Crystal, Symmetry, Case, Functional, Remark, Result, expt.
YAgSe2, #113, "substitutional Ba impurity at the Y site (BaY), 12.5% Ba", HSE06, -, calculated widest gap near the Fermi level 1.801 eV; calculated gap between filled and empty levels 0.000 eV, -
Rb2BaO2, #12, "substitutional Cl impurity at the O site (ClO), 1 in 14", HSE06, -, calculated widest gap near the Fermi level 0.485 eV, -
Pb2CdSeTe2, #156, "neutral interstitial O (O(i)), 24-atom cell", HSE06, -, calculated widest gap near the Fermi level 0.940 eV; calculated gap between filled and empty levels 0.940 eV, -
hafnium germanate, #88, -, HSE06, -, calculated widest gap near the Fermi level 6.208 eV; calculated gap between filled and empty levels 6.208 eV, -
cubic antiperovskite Ca3SiO, -, "substitutional Bi impurity at the Si site (BiSi), 1 in 7", r²SCAN, -, calculated widest gap near the Fermi level 0.274 eV; calculated gap between filled and empty levels 0.000 eV, "undoped Ca3SiO (Pnma): band gap = 0.87 eV (powder, diffuse reflectance)"
wolframite-type nickel molybdate, #13, "substitutional Ta impurity at the Ni site (TaNi), 1 in 4", r²SCANh, not the ground state; doubtful, calculated widest gap near the Fermi level 1.212 eV; calculated gap between filled and empty levels 0.000 eV; net spin moment of the cell 3 μB; largest spin moment on one atom 1.656 μB, "undoped NiMoO4 (P2/c): band gap = 1.7 eV (polycrystal, 295 K, optical reflectance edge)"
SrCu2O2, #141, "substitutional Zn impurity at the Cu site (ZnCu), 1 in 12", optPBE-vdW, -, calculated widest gap near the Fermi level 1.299 eV; calculated gap between filled and empty levels 0.000 eV, undoped SrCu2O2 (I41/amd): band gap = 3.3 eV
MgBe2P2, #164, -, SCAN, -, calculated widest gap near the Fermi level 1.055 eV; calculated gap between filled and empty levels 1.055 eV, -
GaAl5P6, R3, "neutral Al vacancy (site 2 of 3), 48-atom cell", r²SCAN, -, calculated widest gap near the Fermi level 1.537 eV; calculated gap between filled and empty levels 0.375 eV, -
SnGe6STe6, #8, -, LDA, -, calculated widest gap near the Fermi level 0.389 eV; calculated gap between filled and empty levels 0.389 eV, -
BeCdZnTe3, #156, "neutral Te-on-Zn antisite defect (TeZn), 24-atom cell", r²SCAN, -, calculated widest gap near the Fermi level 0.765 eV; calculated gap between filled and empty levels 0.765 eV, -
germanium disulfide, #137, "substitutional Bi impurity at the S site (BiS), 1 in 16", DD-RSH-CAM, "doubtful: a missing or small moment may come from starting with too little spin, or none", calculated widest gap near the Fermi level 0.451 eV; calculated gap between filled and empty levels 0.000 eV; net spin moment of the cell 0.000 μB; largest spin moment on one atom 0.000 μB, undoped GeS2 (phase not stated): band gap = 3.4 eV
K4RhO5, #79, -, HSE12, -, calculated widest gap near the Fermi level 2.543 eV; calculated gap between filled and empty levels 2.543 eV; largest spin moment on one atom 1.347 μB, -
B1 rubidium bromide, -, -, HSE06, -, calculated widest gap near the Fermi level 5.463 eV; calculated gap between filled and empty levels 5.463 eV, band gap = 7.4 eV (rocksalt)
Cd2Si2P3As, #5, "substitutional Sn impurity at the Si site (SnSi), 25% Sn", B1WC, -, calculated widest gap near the Fermi level 1.972 eV; calculated gap between filled and empty levels 1.972 eV, -
CaYO2Cl, C2/m, "Br substituting for Cl, 1 in 6", HISS, -, calculated widest gap near the Fermi level 6.266 eV; calculated gap between filled and empty levels 6.266 eV, -